{"formula": "In3P2As", "sg": "I-4m2", "case": "(100) facet, t_film = 8.5 Å", "xc": "PBE+D3(BJ)", "IP [eV]": 5.08}
{"formula": "ordered CdTe0.75Se0.25", "sg": "P-43m", "case": "Bi_Se, 1 in every 4 substituted", "xc": "PBEsol", "length of lattice vector a [Å]": 6.422, "mean dopant-site bond length (CN = 4) [Å]": 2.820, "per-atom volume change ΔV/V_0 [%]": 1.405}
{"formula": "YF3", "sg": "P-3m1", "xc": "PBEsol", "length of lattice vector a [Å]": 3.917, "c-axis lattice parameter [Å]": 4.327, "mass per unit volume [g/cm³]": 4.213, "avg. NN distance r_NN [Å]": 2.236, "minimum interatomic distance [Å]": 2.163, "measured": "YF3 (orthorhombic YF3 type, Pnma): density = 5.069 g/cm³ (X-ray density, X-ray diffraction)"}
{"formula": "In2TeSe", "sg": "R3m", "xc": "MACE-MPA-0+D3(BJ) (machine-learned potential)", "C44 [GPa]": 9.84}
{"formula": "Sc2InN3", "sg": "C2/m", "case": "(100) facet, t_film = 14.4 Å", "xc": "PET-MAD-S 1.6 (machine-learned potential)", "surface energy [J/m^2]": 2.41}
{"formula": "ordered WS1.5Se0.5", "sg": "C2/m", "xc": "PBE+D3(BJ)", "atomic volume [A^3/atom]": 18.1}
{"formula": "strontium magnesium tungstate", "sg": "I4/m", "case": "V_Mg^×, supercell of 40 atoms", "xc": "r²SCAN+D3(BJ)-ATM", "calculated largest energy gap near the Fermi level [eV]": 3.435, "calculated occupied-unoccupied gap [eV]": 0.000, "measured": "undoped Sr2MgWO6 (I4/m): optical gap = 3.6 eV (at room temperature, from the onset of optical absorption)"}
{"formula": "zinc metasilicate", "sg": "Ibam", "case": "Mg_Zn, 1 in every 8 substituted", "xc": "PBE0", "calculated largest energy gap near the Fermi level [eV]": 6.233, "calculated occupied-unoccupied gap [eV]": 6.233}
{"formula": "tr3-calcium disilicide", "case": "(10-11) facet, t_film = 16.1 Å", "xc": "PBEsol", "avg. NN distance r_NN [Å]": 2.584, "vertical distance between the film's topmost and bottommost nuclei [Å]": 13.74, "minimum interatomic distance [Å]": 2.352}
{"formula": "Hf6W6BiSb3", "sg": "R3", "xc": "PET-OMAD-S (machine-learned potential)", "shear modulus (VRH average) [GPa]": 74.72, "polycrystalline Young's modulus (Hill) [GPa]": 195.8, "ω_max(Γ) of the simulation cell [cm-1]": 213.5, "mixing energy relative to Hf3W3Sb2 and Hf3W3Bi2 in the R32 structure [meV/atom]": -0.798}
{"formula": "HfSiC2", "sg": "P3m1", "case": "V_Si^× (site 2 of 3), 36-atom simulation cell, with respect to the elemental phases", "xc": "PBE", "remark": "doubtful: it includes the strain energy of another functional's geometry", "defect formation energy [eV]": 6.26}
{"formula": "GaSn7Ge8", "sg": "Cm", "case": "two dopants in close proximity", "xc": "PBEsol", "remark": "doubtful", "DOS within ~0.4 eV of E_F [states/eV per atom]": 0.190, "E(pair) − E(isolated defects) [eV]": 0.312}
{"formula": "Li4TaBiNb2O12", "sg": "R3", "xc": "SevenNet-0 (machine-learned potential)", "remark": "doubtful: the cell and its end members may not have kept one structure", "mixing energy relative to Li2TaNbO6 and Li2BiNbO6 in the R3 structure [meV/atom]": 3.006}
{"formula": "aluminum antimonide", "case": "Al_Sb^×, supercell of 32 atoms", "xc": "LDA", "average outward breathing displacement of the defect's nearest neighbours [Å]": -0.099, "maximum host-atom displacement [Å]": 0.099}
{"formula": "PtCuAl4", "sg": "I422", "xc": "LDA", "heat of formation [eV per atom]": -0.47}
{"formula": "hexagonal graphite (carbon)", "case": "Ge_C (site 1 of 2), 1 in every 36 substituted", "xc": "rev-vdW-DF2", "substitution energy [eV]": 5.53}